ordered K0.5Na0.5TaO3 (space group P4/mmm), chlorine on the oxygen site (Cl(O)) (4-fold site), 1 in 24 by BLYP -> computed widest DOS gap near the Fermi level E_F 2.269 eV, computed E_LUMO − E_HOMO 0.000 eV
In2Te2S (space group Cm), (010) slab, 8.5 Å film by r2SCAN+SOC (remark: doubtful: it includes the strain energy of another functional's geometry) -> surface energy σ 0.22 J/m^2
Si18C17N (space group R3m) by DFT-LDA -> a 9.173 Å, lattice constant c 14.98 Å
ordered Ge1.5Si1.5N4 (space group C2), bismuth on the silicon site (Bi(Si)) (site 2 of 2), 1 in 6 by HSE06+D3(BJ) -> computed widest DOS gap near the Fermi level E_F 1.143 eV, computed E_LUMO − E_HOMO 0.804 eV, total spin magnetic moment of the cell 0.996 μ_B, highest spin magnetic moment among all atomic sites 0.198 μ_B
trisilver arsenide (Ag3As) (space group P63/mmc), (0001) slab, 7.2 Å film by PET-OMat-S (machine-learned potential) -> surface energy σ 0.56 J/m^2
InSbTe3, arsenic on the tellurium site (As(Te)) (next to 3 In and 3 Sb) in a sheet, 1 in 12 by DFT (PBE) -> WF 5.03 eV
ordered Sn0.5Ge0.5 (space group P-3m1), (10-10) slab, 3.7 Å film, hydrogen-capped by DFT (PBEsol) -> γ (relative to bulk and molecular H2) 0.283 J/m^2
CuGaSTe (space group Pm), sheet, 1 layer by PET-OMat-S (machine-learned potential) (remark: doubtful: it includes the strain energy of another functional's geometry) -> formation energy from the elements -0.16 eV/atom
ThCr2Si2-type BaRu2As2, (101) slab, 7.8 Å film by DFT (PBE) -> DOS within ~0.2 eV of E_F 0.929 states/eV per atom
Te5Se (space group C2) by DFT-LDA -> computed minimum direct band gap 0.214 eV
nitratine (nitrate of soda) (space group R-3c), fluorine on the oxygen site (F(O)), 8.33% F by HSE06@PBE -> computed widest DOS gap near the Fermi level E_F 2.790 eV, computed E_LUMO − E_HOMO 2.790 eV, total spin magnetic moment of the cell 1 μ_B, highest spin magnetic moment among all atomic sites 0.189 μ_B
Mg14SnSb (space group Amm2), neutral Sb-on-Mg antisite (site 4 of 7), 32-atom cell, from the pure elements by MACE-MPA-0 (machine-learned potential) -> defect formation enthalpy ΔH_f -0.52 eV
ordered W0.5Mo0.5Te2 (space group Pmma), isolated sheet, 1 layer by rev-vdW-DF2 -> cleaving energy 0.37 J/m^2
ordered In0.5Al0.5P0.5Sb0.5 (space group R3m), (11-20) slab, 6.5 Å film by HSE06@PBE -> E_vac − E_CBM 4.44 eV
ordered In0.5Ga0.5Te (space group Pm), neutral indium vacancy defect (Vac(In)) (site 3 of 3), 24-atom cell, from the pure elements by rev-vdW-DF2 (remark: doubtful: it includes the strain energy of another functional's geometry) -> defect formation enthalpy ΔH_f 0.08 eV
TiSn2Se6 (space group C2/m) by PBE+D3(BJ) -> cell volume per atom 23.9 A^3/atom
ordered InAs0.25Sb0.5P0.25 (space group Pm), neutral arsenic vacancy defect (Vac(As)), 32-atom cell by HSEsol (remark: doubtful: the run may have ended in a false, metastable or unconverged electronic or spin state) -> total spin magnetic moment of the cell 0.026 μ_B, highest spin magnetic moment among all atomic sites 0.003 μ_B
Al2B2N3P (space group Cm) by PET-MAD-S 1.6 (machine-learned potential) -> formation energy from the elements -0.78 eV/atom
GeSi7 (space group Pm), P substituting for Si (site 4 of 7), 7.14% P by r2SCAN meta-GGA -> a 6.282 Å, b-axis lattice constant 3.841 Å, lattice constant c 6.689 Å, average distance from the impurity site to the 4 nearest atoms 2.358 Å, lattice volume change on a per-atom basis -1.053 %
TaNb2N3 (space group P-6m2), carbon on the nitrogen site (C(N)) (next to 6 Nb), 1 in 12 by DFT (PBEsol) (remark: doubtful) -> DOS within ~0.4 eV of E_F 0.201 states/eV per atom
InGa3Se2S2 (space group P3m1), neutral S-on-Se antisite (next to 3 In), 32-atom cell, from the pure elements by MACE-MPA-0+D3(BJ) (machine-learned potential) -> defect formation enthalpy ΔH_f -0.37 eV
PtCuAl3 (space group P3m1), neutral aluminum-on-platinum antisite (Al(Pt)), 30-atom cell, from the pure elements by MACE-MPA-0 (machine-learned potential) -> defect formation enthalpy ΔH_f 3.33 eV
HfSSe (space group P3m1) by RPBE -> computed widest DOS gap near the Fermi level E_F 0.738 eV, computed E_LUMO − E_HOMO 0.738 eV
Zr4CuHg (space group P4/mmm), (101) slab, 12.4 Å film by vdW-DF-cx -> WF 2.76 eV
ordered CdSe0.5S0.5 (space group P-4m2) by Stillinger-Weber (force field) -> max. Γ phonon freq. (computed cell) 368.1 cm-1, excess enthalpy over a mechanical mixture of F-43m CdSe and F-43m CdS 5.056 meV/atom
GeSSe (space group P3m1), isolated sheet, 4 layers by HSE06 hybrid DFT (remark: doubtful: the step to a band edge, which was taken from another method's bands, may not hold here) -> computed bandgap 0.23 eV
CuPt-ordered InAs0.5Sb0.5, gallium on the indium site (Ga(In)) (next to 3 As and 1 Sb), 1 in 14 by DFT (PBE) (remark: doubtful: it includes the strain energy of another functional's geometry) -> energy of substitution 0.05 eV
ordered LiCl0.5Br0.5 (space group P3m1), (11-20) slab, 16.0 Å film by MS2 -> computed minimum direct band gap 5.978 eV
orthorhombic NiGe (space group Pnma) by DFT (PBEsol) -> a 5.323 Å, b-axis lattice constant 3.426 Å, lattice constant c 5.741 Å, theoretical density 8.330 g/cm³, nearest-neighbor distance averaged over all atoms 2.323 Å, smallest interatomic separation 2.323 Å; vs lab value: a = 5.4, b = 3.45, c = 5.85 Å (powder, X-ray diffraction, on the paper's own axes)
ZrTa2C3 (space group Immm), (010) surface, 9.1 Å film by r2SCAN meta-GGA -> DOS within ~0.2 eV of E_F 0.191 states/eV per atom
ordered Zr0.25Ti0.75N (space group Cmmm) by SevenNet-0 (machine-learned potential) -> formation energy from the elements -1.74 eV/atom
marcasite FeTe2 (space group Pnnm), (001) surface, 9.7 Å film by vdW-DF-cx (remark: doubtful) -> DOS within ~0.2 eV of E_F 0.972 states/eV per atom